Calculated properties

compound	symmetry	case	expt.	functional	remark	result
Ta2Mo2S5Se3	P3m1	neutral Se vacancy (site 2 of 3), 48-atom cell	-	r²SCAN+SOC	doubtful: the cells may differ in a second way, such as a distortion that only some of them made, so their differences needn't come from the stated change	density of states N(E) averaged over approximately E_F ± 0.4 eV 0.380 states/eV per atom
monoclinic Hf7TiC8	C2/m, no. 12	-	-	PET-MAD-S 1.6 (machine-learned potential)	-	formation energy per atom -1.10 eV/atom
monoclinic Bi2Sb4S4Te5	Cm, no. 8	freestanding sheet, 2 monolayers	-	rVV10	-	directionally averaged hole effective mass (harmonic mean) 0.384 m₀
hexagonal Mg15Y	P-6m2, no. 187	-	-	r2SCAN	-	length of lattice vector a 6.482 Å; c lattice constant 10.32 Å
tetragonal Li8N2Te	I4_1md, no. 109	point defect Br_Te, sublattice concentration 1/4	-	r²SCAN+D4	-	total spin moment per cell 1 Bohr magnetons; maximum spin magnetic moment on a single atom 0.053 Bohr magnetons
ZrTi3Co2Ni2Ge4	Pm	-	-	HSE06	-	average volume per atom 14.0 Å³ per atom
tetragonal AgCd2AlTe4	I-42m, no. 121	point defect Sb_Te, sublattice concentration 1/16	-	HSE06	doubtful: it includes the strain energy of another functional's geometry	substitutional energy 1.88 eV
tetragonal VMo8	I4/mmm, no. 139	neutral vanadium-on-Mo antisite defect (next to 8 Mo), supercell of 27 atoms	-	r2SCAN	-	density of states N(E) averaged over approximately E_F ± 0.4 eV 0.568 states/eV per atom
tetragonal La2Sc2Ge2N	I4/mmm, no. 139	neutral point defect Ge_Sc, 35 atoms per supercell, pure elements as reference	-	PET-OMat-S (machine-learned potential)	-	ΔE_f 2.78 eV
trigonal Hf3Ta2Ga3	P-31m, no. 162	neutral point defect V_Ga, 48 atoms per supercell, pure elements as reference	-	r2SCAN	-	ΔE_f 3.84 eV
monoclinic In5AlAs2Sb4	Pm, no. 6	point defect Pb_In (site 1 of 5), sublattice concentration 1/10	-	HSE06	-	theoretical electronic gap between occupied and empty levels 0.000 eV
monoclinic SO3	P2_1/c, no. 14	point defect H_O (site 1 of 3), sublattice concentration 1/24	-	GW (G0W0@r²SCAN)	doubtful	theoretical largest E_g near the Fermi energy 4.508 eV
orthorhombic KThCuS3	Cmcm, no. 63	-	band gap 2.95 eV (optical measurement)	HSEsol	-	theoretical largest E_g near the Fermi energy 2.885 eV; theoretical electronic gap between occupied and empty levels 2.885 eV
hexagonal Pt2Si3	P6_3/mmc, no. 194	point defect Au_Si (4-fold site), sublattice concentration 1/18	-	PBEsol	-	substitutional energy 1.03 eV
orthorhombic SrMgSi (100) surface	Pnma, no. 62	15.5 Å slab	-	HSE12s	-	theoretical energy band gap 0.21 eV
monoclinic In4Al3Sb7	Cm, no. 8	point defect Bi_Sb (site 5 of 7), sublattice concentration 1/21	-	PBEsol+D3(BJ)	doubtful: it includes the strain energy of another functional's geometry	substitutional energy 0.37 eV
orthorhombic Nb2MoGe6 (001) surface	C222, no. 21	6.7 Å slab	-	r2SCAN	-	γ_surf 1.78 J/m^2
hexagonal perovskite Ba5Nb4O15	-	point defect Al_Nb (3-fold site), sublattice concentration 1/4	undoped Ba5Nb4O15 (layered perovskite, P-3m1): band gap 3.85 eV	HSE06	doubtful	theoretical largest E_g near the Fermi energy 1.742 eV
monoclinic CdZn5S3Se3	Cm, no. 8	point defect Al_Zn (site 3 of 5), sublattice concentration 1/15	-	PET-OMAD-S (machine-learned potential)	-	substitutional energy -0.07 eV
trigonal UCu2P2 (11-20) surface	P-3m1, no. 164	5.8 Å slab	-	PBEsol+SOC	-	E_vac − E_F 3.76 eV
monoclinic YHSe2	P2_1/m, no. 11	freestanding sheet, 1L nanosheet	-	r²SCAN+D3(BJ)	-	valence band maximum below the vacuum level 6.25 eV
monoclinic Cd3Hg2S2Te3 (010) surface	Cm, no. 8	8.8 Å slab	-	r2SCAN	-	valence band maximum below the vacuum level 5.63 eV
rhombohedral Ba6IrPt2	R-3, no. 148	point defect La_Ba, sublattice concentration 1/24	-	MS-PBEl	-	density of states N(E) averaged over approximately E_F ± 0.4 eV 0.658 states/eV per atom
WRu3	I4/mmm	(100) surface, 3.8 Å film	-	r2SCAN	-	γ_surf 3.21 J/m^2